DFT results

Calculations on Ti3Pd3GeSi2 (space group P-62m) (-1.2% biaxial strain in the (0001) plane) with r²SCAN yield a lattice constant a of 6.372 Å, a lattice constant c of 3.824 Å, a density of 7.308 g/cm³, a mean distance to the nearest neighbour of 2.498 Å, a shortest distance from Ti to its first shell of neighbours of 2.676 Å and a longest distance from Ti to its first shell of neighbours of 3.306 Å. Calculations on Ga3N2Sb (space group P3m1) (+1.5% biaxial strain in the (0001) plane) with r2SCAN+rVV10 yield a lattice constant a of 3.205 Å, a lattice constant c of 11.35 Å, a density of 5.903 g/cm³, a mean distance to the nearest neighbour of 2.084 Å, a shortest distance from N to its first shell of neighbours of 1.947 Å and a longest distance from N to its first shell of neighbours of 1.989 Å. Calculations on intermetallic Mg5AgAuZn5 (space group Pm) (-0.5% biaxial strain in the (010) plane) with PBEsol yield a lattice constant a of 5.132 Å, a lattice constant b of 3.019 Å, a lattice constant c of 13.62 Å, a density of 5.926 g/cm³, a mean distance to the nearest neighbour of 2.758 Å and a shortest distance from Zn to its first shell of neighbours of 2.670 Å. As measured, TaRu (P4/mmm) has a = 3.02, c = 3.37 Å (diffraction) and a density of 14.83 g/cm³ (L1_0). Calculations on intermetallic TaRu (space group P4/mmm) (started as P4/mmm) with r²SCAN yield a lattice constant a of 3.049 Å, a lattice constant c of 3.397 Å, a density of 14.83 g/cm³, a mean distance to the nearest neighbour of 2.744 Å and a shortest distance from Ru to another atom of 2.744 Å. Calculations on Bi5SbSe4Te5 (space group Cm) (-2.4% biaxial strain in the (001) plane) with PBE+D3(BJ) yield a lattice constant a of 21.59 Å, a lattice constant b of 4.158 Å, a lattice constant c of 11.16 Å, a density of 7.760 g/cm³, a mean distance to the nearest neighbour of 2.940 Å and a shortest distance from Sb to its first shell of neighbours of 2.952 Å. With PBEsol, we obtain for ordered Mg0.5Zn0.5O (space group P4/mmm) (+0.75% biaxial strain in the (001) plane) a lattice constant a of 3.026 Å, a lattice constant c of 4.211 Å, a density of 5.239 g/cm³, a mean distance to the nearest neighbour of 2.106 Å, a shortest distance from Zn to its first shell of neighbours of 2.106 Å and a longest distance from Zn to its first shell of neighbours of 2.140 Å. Experimentally, YBa2Cu3O7 (Pmmm) has a = 3.819, b = 3.883, c = 11.669 Å (295 K, on the paper's own axes) and a density of 6.38 g/cm³ (300 K, oxygen content 7-y, X-ray density). With PBEsol, we obtain for Y-123 (YBa2Cu3O7) a lattice constant a of 3.787 Å, a lattice constant b of 3.867 Å, a lattice constant c of 11.50 Å, a density of 6.568 g/cm³ and a mean distance to the nearest neighbour of 2.069 Å. Calculations on the zirconium tantalum carbide Zr4TaC5 (space group I4/mmm) with PBEsol yield a lattice constant a of 3.267 Å, a lattice constant c of 23.07 Å, a density of 8.169 g/cm³ and a mean distance to the nearest neighbour of 2.272 Å. With PBE, we obtain for intermetallic LuV4Sn2 (space group Pnnm) a lattice constant a of 7.572 Å, a lattice constant b of 7.621 Å and a lattice constant c of 4.558 Å. When SnSe2 (P-3m1) is measured, a = 3.83 Å (CdI2-type layered, single crystal, HRTEM) and the density is 6.01 g/cm³ (trigonal). Calculations on 1T-tin diselenide (space group P-3m1) with PBE+D3(BJ) yield a lattice constant a of 3.835 Å, a lattice constant c of 5.999 Å, a density of 6.012 g/cm³, a mean distance to the nearest neighbour of 2.727 Å, a shortest distance from Se to its first shell of neighbours of 2.727 Å and a longest distance from Se to its first shell of neighbours of 2.727 Å. Calculations on the zirconium cobalt germanide Zr2CoGe4 (space group Cmcm) with PBE yield a lattice constant a of 3.827 Å, a lattice constant b of 33.04 Å and a lattice constant c of 3.810 Å. With r²SCAN, we obtain for intermetallic Li4NiHg2Sn (space group R3m) (+1.6% uniaxial strain along [0001]) a lattice constant a of 4.472 Å, a lattice constant c of 22.97 Å, a density of 7.594 g/cm³, a mean distance to the nearest neighbour of 2.651 Å, a shortest distance from Li to its first shell of neighbours of 2.555 Å and a longest distance from Li to its first shell of neighbours of 3.373 Å. With PBEsol, we obtain for intermetallic CoCu (space group Pmm2) a lattice constant a of 2.473 Å, a lattice constant b of 3.552 Å, a lattice constant c of 7.474 Å, a density of 9.296 g/cm³, a mean distance to the nearest neighbour of 2.452 Å and a shortest distance from Cu to its first shell of neighbours of 2.428 Å. With PBE, we obtain for the gallium aluminum nitride GaAl5N6 (space group R3) a lattice constant a of 5.442 Å, a lattice constant c of 15.18 Å, a density of 3.693 g/cm³ and a mean distance to the nearest neighbour of 1.906 Å. Calculations on MgAlB2C2 (space group Pmm2) with PBEsol yield a lattice constant a of 2.587 Å, a lattice constant b of 4.932 Å, a lattice constant c of 4.962 Å, a density of 2.542 g/cm³ and a mean distance to the nearest neighbour of 1.848 Å. In the lab, PbTiO3 (P4mm) shows a density of 7.9 g/cm³ (single crystal). With PBE, we obtain for lead titanate (space group R3m) a lattice constant a of 5.641 Å, a lattice constant c of 7.047 Å, a density of 7.773 g/cm³, a mean distance to the nearest neighbour of 1.993 Å and a shortest distance from Pb to another atom of 2.494 Å.